First-principles data

With PBEsol, we obtain for NaLi3Cl3Br (space group Pm-3m) a bulk elastic modulus of 31 GPa.
With r²SCAN, we obtain for MgScGa (space group P63/mmc) an average volume per atom of 19 Å³ per atom.
With LDA, we obtain for V3S2Se4 (space group P-3m1) (remark: doubtful: it includes the strain energy of another functional's geometry) a formation enthalpy of -0.8 eV/atom.
Calculations on CrMo3Ru2 (space group R-3m) (-1.2% biaxial strain parallel to (11-20)) with MACE-MPA-0 (machine-learned potential) yield a lowest zone-center optical phonon frequency (negative if imaginary) of 74.16 cm-1.
With r²SCAN+SOC, we obtain for Cu2GeTe3 (space group Imm2) (-2.25% strain applied along the [001] axis) an average DOS within approximately ±0.2 eV of the Fermi level of 0.151 states/eV per atom, a strain energy per atom of 1.615 meV per atom and an applied uniaxial stress (σ > 0 for tension) of -0.870 GPa.
With vdW-DF-cx, we obtain for Nb5W3 (space group P4/mmm) a calculated bandgap of 0.0 eV.
With PBEsol, we obtain for Pt2AuCu (space group P4/mmm) a lowest zone-center optical phonon frequency (negative if imaginary) of 70.70 cm-1, a phonon resistivity ρph perpendicular to c at T = 300 K of 5.853 uOhm cm, a phonon resistivity ρph parallel to c at T = 300 K of 6.535 uOhm cm, a dimensionless electron–phonon coupling λel-ph of 0.262 and an electron mean free path λ (300 K) of 15.48 nm.
Calculations on Pb2Sb2O4BrCl (space group Amm2) with TPSSh yield a calculated bandgap of 2.6 eV.
With PBEsol, we obtain for RbCdSbBr3Cl3 (space group P1) (-0.8% strain applied along the [100] axis) a strain energy per atom of 0.079 meV per atom and an applied uniaxial stress (σ > 0 for tension) of -0.098 GPa.
Calculations on BeMgCd2Te4 (space group P-42m) (-1.6% biaxial strain parallel to (001)) with r²SCAN yield a static dielectric constant of 9.
Calculations on ScCu2In3 (space group P6/mmm) with HSE06 yield an elastic stiffness c33 of 142.3 GPa, an elastic stiffness c44 of 39.13 GPa, a Poisson's ratio (Hill) of 0.301, a polycrystalline longitudinal sound velocity of 4.123 km/s, a polycrystalline shear wave velocity of 2.198 km/s and a Debye temperature from elastic constants of 269.2 K.
With PET-MAD-S 1.6 (machine-learned potential), we obtain for ScAlN2 (space group Pmc21) (remark: doubtful: it relaxed to a cell whose proportions differ from the given one's by over 8%) a directionally averaged lattice thermal conductivity κL at 300 K of 47.95 W m⁻¹ K⁻¹ and an average lattice thermal conductivity of the isotopically pure crystal at 300 K of 47.97 W m⁻¹ K⁻¹.
With PET-OMAD-S (machine-learned potential), we obtain for LaAuSn (space group F-43m) a polycrystalline longitudinal sound velocity of 3.332 km/s, a polycrystalline shear wave velocity of 1.517 km/s and a Debye temperature from elastic constants of 169.0 K.
With HSE06, we obtain for Fe2CoSi (space group C2/m) a net magnetic moment μ of 2.0 Bohr magnetons per atom. As measured, Fe2CoSi (F-43m) has a saturation moment per atom of 1.22 μB (polycrystal, 5 K, SQUID magnetometry at 5 T).
With LDA, we obtain for Ca2Ga3Al (space group Cm) an average volume per atom of 20 Å³ per atom.
With r²SCAN, we obtain for Pd3CuAg2 (space group P-3m1) a mass density of 10.87 g/cm3, an average nearest-neighbor distance ⟨dNN⟩ of 2.668 Å, a lattice parameter a of 4.408 Å, a unit-cell parameter c of 5.433 Å, an average bond length from Cu to its 8 closest atoms of 2.682 Å and an average bond length from Ag to its 8 closest atoms of 2.718 Å.
With HSE12s, we obtain for Mn2CdGe (space group I4mm) (remark: doubtful: the cells may be in different spin or electronic states, so their differences needn't come from the stated change) an average volume per atom of 15 Å³ per atom.
With r²SCAN, we obtain for YAgSn2S4 (space group P2/m) (remark: without LO-TO splitting) a highest Γ-point phonon frequency of 281 cm-1.
With r²SCAN, we obtain for AuCu2Zn (space group I-4m2) a basal-plane resistivity scaling figure of merit (ρ0λ) of 8.176 10⁻¹⁶ Ω m² and a ρλ product along [001] of 7.107 10⁻¹⁶ Ω m².
With MS0, we obtain for Li3AgBr2 (space group I4/mmm) (remark: doubtful: the gap is so narrow that the bands may be inverted) a directionally averaged hole effective mass (harmonic mean) of 0.040 m₀.
With OFR2, we obtain for MgTiCuZn (space group F-43m) (at 15 gigapascals) an average DOS within approximately ±0.2 eV of the Fermi level of 0.469 states/eV per atom and a Fermi-surface average of vF of 4.524 10⁵ m/s.
With PET-OMAD-S (machine-learned potential), we obtain for Hg4ZnS5 (space group I-4m2) (+0.5% uniaxial strain along [100]) an average volume per atom of 24 Å³ per atom.
Calculations on In3Ga2B2P7 (space group R3m) with LDA yield an average volume per atom of 19 Å³ per atom.
Calculations on LiZrRhSn (space group F-43m) with r²SCAN (remark: doubtful) yield a directionally averaged hole effective mass (harmonic mean) of 0.901 m₀.
Calculations on TlIrTe2 (space group P-3m1) with LDA+SOC (remark: without LO-TO splitting) yield a highest Γ-point phonon frequency of 183 cm-1.
With PET-OMAD-S (machine-learned potential), we obtain for AlGeSb (space group P-3m1) a lowest zone-center optical phonon frequency (negative if imaginary) of 41.49 cm-1.
With r²SCAN, we obtain for Be4IrGa (space group F-43m) (remark: doubtful) an average electron effective mass of 0.43 m₀.
Calculations on half-Heusler ZrCoBi with PET-OMat-S (machine-learned potential) yield a directionally averaged lattice thermal conductivity κL at 300 K of 15.96 W m⁻¹ K⁻¹ and an average lattice thermal conductivity of the isotopically pure crystal at 300 K of 16.30 W m⁻¹ K⁻¹. When it is measured, the thermal conductivity is 9 W/(m K) (polycrystal, 295 K, less the electrons' part).
Calculations on Na2SiSeO6 (space group R3) with SevenNet-0 (machine-learned potential) yield an average volume per atom of 11 Å³ per atom.
Calculations on BaAl2AuZn (space group I4mm) with PBEsol yield a basal-plane resistivity scaling figure of merit (ρ0λ) of 11.53 10⁻¹⁶ Ω m², a ρλ product along [001] of 19.91 10⁻¹⁶ Ω m², a Poisson's ratio (Hill) of 0.291, a polycrystalline longitudinal sound velocity of 3.876 km/s, a polycrystalline shear wave velocity of 2.104 km/s and a Debye temperature from elastic constants of 249.7 K.
With LDA, we obtain for AgAlSiO4 (space group I-4) a formation enthalpy of -2.6 eV/atom.
Calculations on AuInTe4 (space group C2/m) with HSE06 yield a lowest zone-center optical phonon frequency (negative if imaginary) of 36.93 cm-1.